DFT results

Crystal & Symmetry & System & Method & Remark & Result & lab value \\
\hline
TiGe & P213 & - & DFT (PBEsol) & - & volume 15.9 Å³/atom & - \\
strontium molybdate(VI) & R$\bar{3}$m & - & MACE-MPA-0 (machine-learned potential) & - & volume 12.5 Å³/atom & SrMoO4 (I41/a): volume 14.71 Å³/atom (diffraction) \\
Cu$_{6}$SnMoSe$_{4}$S$_{4}$ & Imm2 & - & PET-MAD-S 1.6 (machine-learned potential) & - & shear modulus (Hill average) 22.70 GPa; Young's modulus (Hill average) 59.64 GPa; Poisson's ratio (Hill average) 0.314; longitudinal speed of sound in a polycrystal 4.036 km/s; transverse speed of sound in a polycrystal 2.103 km/s; elastic Debye temperature 253.8 K & - \\
PbCdSn$_{2}$Se$_{4}$ & P2/m & (001) in-plane biaxial strain of +1.6% & WC & - & energy relative to the unstrained cell 2.890 meV/atom; mean in-plane stress, positive in tension 1.088 GPa & - \\
LaHf$_{2}$Ga$_{2}$ & I4/mmm & - & DFT (r2SCAN) & - & energy of formation -0.42 eV/atom & - \\
BaLaBS4 & C2/m & - & DFT (r2SCAN) & - & lowest optical phonon at the zone centre (negative if imaginary) 63.49 cm⁻¹; mean electronic relative permittivity 5.172; long-wavelength refractive index (mean over directions) 2.274 & - \\
RbNaTeBr$_{4}$Cl$_{2}$ & C2 & - & HSE12 & - & lowest optical phonon at the zone centre (negative if imaginary) 18.63 cm⁻¹ & - \\
ordered Cs$_{1.5}$K$_{0.5}$S & P$\bar{4}$m2 & - & SevenNet-l3i5+D3(BJ) (machine-learned potential) & - & shear modulus (Hill average) 4.76 GPa; Young's modulus (Hill average) 12.98 GPa; elastic constant C11 22.48 GPa; elastic constant C12 16.24 GPa; elastic constant C13 9.55 GPa; elastic constant C33 28.78 GPa & - \\
WSSe & P$\bar{3}$m1 & (0001) in-plane biaxial strain of -1.6% & r²SCAN+D3(BJ) & - & volume 18.7 Å³/atom & - \\
Sr$_{2}$HFCl$_{2}$ & P$\bar{4}$m2 & - & HSE12 & - & elastic constant C33 64.11 GPa; elastic constant C44 26.87 GPa; Poisson's ratio (Hill average) 0.270; longitudinal speed of sound in a polycrystal 4.629 km/s; transverse speed of sound in a polycrystal 2.597 km/s; elastic Debye temperature 318.5 K & - \\
Sc4N2O3 & C2/m & - & MACE-MPA-0 (machine-learned potential) & - & bulk modulus 146 GPa & - \\
ordered Sc$_{0.5}$In$_{0.5}$N & R3m & - & DFT (PBEsol) & - & lowest optical phonon at the zone centre (negative if imaginary) 106.1 cm⁻¹; mean electronic relative permittivity 7.121; long-wavelength refractive index (mean over directions) 2.668 & - \\
Zr$_{3}$Mo$_{3}$N$_{4}$ & R32 & - & r²SCAN+SOC & - & volume 12.7 Å³/atom & - \\
NaLiTe & P4$_{2}$/mmc & - & HSE06+BSE & - & refractive index at 589 nm with excitons 2.636 & - \\
Ca$_{4}$Bi$_{6}$O$_{13}$ & Amm2 & at 15 gigapascals & DD-r²SCANH & - & calculated smallest direct gap 3.292 eV & Ca4Bi6O13 (Amm2) at ambient pressure: band gap 2.82 eV (powder, diffuse reflectance) \\
Ti$_{2}$Ag$_{2}$C & R$\bar{3}$m & - & DFT (PBEsol) & - & volume 14.4 Å³/atom & - \\
NaAlAsH & P6$_{3}$mc & - & DFT (r2SCAN) & without LO-TO splitting & top optical phonon 1675 cm-1 & - \\
Pt3SSe2Te3 & P3m1 & +3% uniaxial strain along [1-100], other dimensions held & MS1 & - & density of states within about 0.2 eV of the Fermi level 0.304 states/eV per atom & - \\
ScCuSi & P63/mmc & +1.6% biaxial strain in the (0001) plane, other dimensions held & DFT (PBEsol) & - & lowest optical phonon at the zone centre (negative if imaginary) -165.1 cm⁻¹ & - \\
Co$_{3}$Al$_{2}$Si & P4/mmm & - & BEEF-vdW & - & density of states within about 0.2 eV of the Fermi level 0.405 states/eV per atom; spin polarisation near the Fermi level 47.56 %; largest spin moment on one atom 0.552 μB & - \\
TlNaAg2Se2 & P-3m1 & - & hybrid DFT (HSE06) & - & calculated band gap 0.70 eV & - \\
BaRhAl$_{6}$ & P4/mmm & - & DFT (PBEsol) & - & density of states within about 0.2 eV of the Fermi level 0.373 states/eV per atom; shear modulus (Hill average) 46.71 GPa; Young's modulus (Hill average) 116.7 GPa; elastic constant C11 141.7 GPa; elastic constant C12 40.70 GPa; elastic constant C13 48.20 GPa & - \\
Sn3MgO4 & Amm2 & - & rVV10 & without LO-TO splitting & top optical phonon 545 cm-1 & - \\
Ag2Cu2TiTe4 & I-42m & - & r²SCAN+rVV10 & - & volume 26.1 Å³/atom & - \\
Sr$_{2}$ScNbO$_{6}$ & Fm$\bar{3}$m & - & DFT (PBEsol) & - & shear modulus (Hill average) 97.08 GPa; Young's modulus (Hill average) 243.2 GPa; elastic constant C11 328.4 GPa; elastic constant C12 81.53 GPa; elastic constant C44 82.61 GPa & - \\
ordered PbS$_{0.4}$Se$_{0.6}$ & I4/mmm & (001) in-plane biaxial strain of +3% & hybrid DFT (HSE06) & - & strain normal to the (001) plane -0.683 % & - \\
SiIn & Amm2 & - & DFT (PBEsol) & doubtful & density of states within about 0.2 eV of the Fermi level 0.411 states/eV per atom & - \\
CaPd$_{2}$SiAs & I4mm & - & DFT (PBEsol) & - & elastic constant C33 178.6 GPa; elastic constant C44 44.94 GPa; Drude plasma energy (mean over directions) 4.482 eV; Drude plasma energy (in the basal plane) 3.852 eV; Drude plasma energy (along c) 5.532 eV; resistivity times mean free path, ρλ (mean over directions) 13.92 10⁻¹⁶ Ω m² & - \\
Cs$_{2}$RbInI$_{4}$ & P2/m & - & PET-OMat-S+D3(BJ) (machine-learned potential) & - & energy of formation -1.49 eV/atom & - \\
BaLu$_{2}$O$_{4}$ & Cmcm & - & HSEsol & - & volume 14.7 Å³/atom & - \\
GeSi$_{2}$C$_{3}$ & Cm & (001) in-plane biaxial strain of +2% & PET-OMat-S (machine-learned potential) & - & volume 11.8 Å³/atom & - \\
ordered Cs$_{0.5}$Rb$_{0.5}$LiS & P4mm & - & hybrid DFT (HSE06) & - & calculated smallest direct gap 3.739 eV & - \\